Simulation summary

cubic mercury(II) telluride (space group F-43m, #216) | DFT (r2SCAN) | volume 35.5 A^3/atom [lab value: volume 33.50 Å³/atom (diffraction)]
Al3N8Sc5 (space group R-3m, #166), under 8 GPa | PBE0 | calculated bandgap energy 2.10 eV
zirconium disulphide (ZrS2) (space group P21/c, #14), +2.4% equibiaxial strain in (001) | GFN1-xTB (tight binding) (remark: doubtful) | effective mass of electrons 7.42 m_e
strontium magnesium molybdenum oxide (Sr2MgMoO6) (space group I4/m, #87) | DFT (PBEsol) | lowest q = 0 optical phonon frequency ν_opt (minus sign if imaginary) 28.11 cm^-1
HfTi3Si3Ge (space group Pm) | DFT (PBEsol) | volume 15.4 A^3/atom
WRuSi4 (space group C2/m) | PET-MAD-S 1.6 (machine-learned potential) | volume 13.2 A^3/atom
Br2HNaSn (space group P4/mmm, #123) | DFT (PBEsol) | volume 27.0 A^3/atom
tetragonal double perovskite CoIrO6Sr2 | DFT (PBE) | calculated density 7.011 g/cm^3 | avg. NN distance rNN 2.100 angstrom | a 5.561 angstrom | c lattice constant 8.003 angstrom | average distance from the Co site to its 6 nearest neighbors 2.015 angstrom